DFT results

## 1T-titanium(IV) telluride (P3̄m1), uniaxial strain ∥ [11̄00]: +0.5%
HSE06+D3(BJ) results
calculated E_gap: 0.00 eV
observed: unstrained TiTe2 (P-3m1): band gap = 0 eV (metallic, no gap)

## GaAgPdBa (R3m)
HSE results
formation enthalpy: -0.54 eV/atom

## Sn₂Mg₄BaSi (P4/mmm)
HSE12 results
calculated E_gap: 0.00 eV

## Ba2NF (R-3m), +0.8% biaxial strain in the (0001) plane
HSEsol+SOC results
calculated E_g^dir: 1.805 eV